DFT results

PBEsol gives orthorhombic Ge1 Pd1 S1 [Pca2$_1$] (+1.5% biaxial strain in the (010) plane) a median energy of the optical transitions of 2.072 eV, an energy relative to the unstrained cell of 6.062 meV/atom and a mean in-plane stress, positive in tension of 3.875 GPa.
rSCAN predicts that hexagonal Y$_5$Ge$_3$ (yttrium germanide) [P6$_3$/mcm] (at 3 GPa) has a density of states within about 0.4 eV of the Fermi level of 0.525 states/eV per atom.
GW (G0W0@r2SCAN) gives hexagonal stannic sulfide [P$\bar{6}$m2] (remark: doubtful) an extinction coefficient at 589 nm of 0.148.
HSE06 predicts that rhombohedral ordered Sc$_{0.25}$Al$_{0.75}$N [R3m] (-0.75% biaxial strain in the (11-20) plane) has a lattice constant c of 31.21 Å, a density of 3.357 g/cm³, a mean distance to the nearest neighbour of 1.901 Å, a shortest distance from Sc to its first shell of neighbours of 2.003 Å, a longest distance from Sc to its first shell of neighbours of 2.126 Å and a strain normal to the (11-20) plane of 0.477 %.
PBEsol gives cubic intermetallic MoCr$_4$Al [F$\bar{4}$3m] (remark: without LO-TO splitting) a highest zone-center phonon frequency of 427 cm-1.
PBEsol predicts that cubic tetracobalt nitride [Pm$\bar{3}$m] (at 4 GPa) has a reflectance at 589 nm of 55.62 %, a refractive index at 589 nm of 2.464, an extinction coefficient at 589 nm of 3.195, a refractive index at 193 nm of 1.716 and an extinction coefficient at 193 nm of 1.801.
SOGGA predicts that tetragonal As1 Mn1 O1 Zn1 [P4/nmm] (spins up-down-up-down) has a net magnetic moment of 0.0 μB/atom.
PET-MAD-S 1.6 (machine-learned potential) predicts that orthorhombic intermetallic Ag$_9$Cu [Pmmm] (remark: without LO-TO splitting) has a highest zone-center phonon frequency of 166 cm-1.
evGW0@r2SCAN predicts that triclinic ordered SnSe$_{0.25}$S$_{0.75}$ [P$\bar{1}$] has a computed band gap of 0.6 eV. In experiments on SnSe0.25S0.75 (alloy, orthorhombic, Pnma), the smallest direct gap is 1.2 eV (film, UV-Vis transmission).
MS1 predicts that B4 magnesium monosulfide has an energy relative to the zinc blende structure of -8.01 meV/atom.
r2SCAN+rVV10 gives trigonal intermetallic Co$_2$AlGa$_2$ [P$\bar{3}$m1] a formation energy of -0.2 eV/atom.
HSE06 predicts that tetragonal intermetallic Ta$_3$PdPt$_2$ [P4/mmm] has a lowest optical phonon at the zone centre (negative if imaginary) of 68.33 cm⁻¹.
HSE06 gives monoclinic CuZnGaSe$_3$ (copper zinc gallium selenide) [Cm] (Cm order with 57% unlike pairs) (remark: doubtful: it includes the strain energy of another functional's geometry) an energy relative to the Cm order with 71% unlike pairs of 32.67 meV/atom.
PBEsol+DMFT predicts that monoclinic Sr$_2$Nb$_3$O$_8$ (strontium niobium oxide) [C2/m] has a largest lasting moment of a d shell in the paramagnet of 0.396 μB, a largest instantaneous moment of a d shell of 1.443 μB and a mass enhancement of the quasiparticles of 1.383.
HSE06 predicts that MgCd3Se4 [C2/m] (+1% uniaxial strain along [100]) has a computed band gap of 0.7 eV.
PET-OMAD-S (machine-learned potential) predicts that orthorhombic As2 In3 Sb1 [Immm] (+3% biaxial strain in the (001) plane) has an energy relative to the unstrained cell of 9.988 meV/atom and a mean in-plane stress, positive in tension of 2.148 GPa.
r2SCAN+D4 gives CaGaAsO [P63mc] (+2.25% shear strain between [0001] and [1-100]) a hole mass (harmonic mean over directions) of 0.237 m_e, an energy relative to the unstrained cell of 1.038 meV/atom and a shear stress of 0.781 GPa.
r²SCAN gives Ti2FeIr2CuGa2 [P-4m2] (-1.5% biaxial strain in the (001) plane) (remark: doubtful) an energy relative to the unstrained cell of 5.685 meV/atom and a mean in-plane stress, positive in tension of -4.314 GPa.
r2SCAN+D3(BJ) gives monoclinic caesium diuranate [C2/m] (+1.5% biaxial strain in the (001) plane) an energy relative to the unstrained cell of 5.276 meV/atom and a mean in-plane stress, positive in tension of 2.787 GPa.
rev-vdW-DF2 gives monoclinic Ge1 S2 Se2 Sn1 [Cm] (-1% biaxial strain in the (100) plane) an energy relative to the unstrained cell of 2.123 meV/atom and a mean in-plane stress, positive in tension of -1.445 GPa.
LDA predicts that Cd5SeTe4 [I-4] (remark: doubtful: it includes the strain energy of another functional's geometry) has a formation energy of -0.4 eV/atom.
HSE06 predicts that tetragonal scandium dioxide [I4$_1$/amd] has a formation energy of -2.4 eV/atom.
PBEsol gives orthorhombic PdAg$_2$S (palladium silver sulfide) [Cmcm] a formation energy of -0.2 eV/atom.
PBEsol gives tetragonal intermetallic LuPt$_2$Ni [P4/mmm] a volume of 15 Å³/atom.
PBEsol predicts that orthorhombic GaAl$_5$As$_6$ (gallium aluminum arsenide) [Pmm2] (at 2 GPa) has a computed band gap of 1.3 eV.
HSE06 gives hexagonal Gd2O3 [P-3m1] (-0.8% biaxial strain in the (11-20) plane) (remark: doubtful: the k-points may have missed a band edge, or a crossing of bands) a computed band gap of 5.6 eV. As measured, unstrained Gd2O3 (cubic, Ia-3) has a band gap of 5.4 eV.
PBEsol gives monoclinic Ca2 Ge1 S3 [C2/c] a mean electron effective mass of 0.56 m_e.
rev-vdW-DF2 predicts that Sn3S2Se4 [P-3m1] (P-3m1 order with 17% unlike pairs) has an energy relative to the P-3m1 order with 33% unlike pairs of -0.108 meV/atom.
PBEsol+DMFT predicts that monoclinic WV$_2$O$_6$ (tungsten vanadium oxide) [C2] (remark: not the ground state) has a computed band gap of 0.6 eV.
MACE-MPA-0 (machine-learned potential) predicts that trigonal Pd1 Se1 Sn1 Te3 [P3m1] (+1.5% biaxial strain in the (0001) plane, other dimensions held) has an energy relative to the unstrained cell of 3.829 meV/atom and a mean in-plane stress, positive in tension of 1.470 GPa.
HSE06 predicts that monoclinic Li$_2$AlGaTe$_4$ (lithium aluminum gallium telluride) [Pc] has a mean distance from the Li site to its 4 nearest neighbours of 2.760 Å.
r²SCAN gives orthorhombic K2 Pb2 Rb2 Si1 Sn1 [Amm2] a density of 4.036 g/cm³, a mean distance to the nearest neighbour of 3.166 Å, a lattice constant a of 7.456 Å, a lattice constant b of 11.04 Å, a lattice constant c of 8.100 Å and a mean distance from the Pb site to its 2 nearest neighbours of 2.831 Å.